Calculated properties

Experimentally, YPd3 (Pm-3m) has a formation enthalpy of -316 kJ/mol (give or take 0.067, by direct synthesis calorimetry). According to r²SCAN+D4, L12 YPd₃ [Pm3̄m] has a formation energy per atom of -0.89 eV/atom.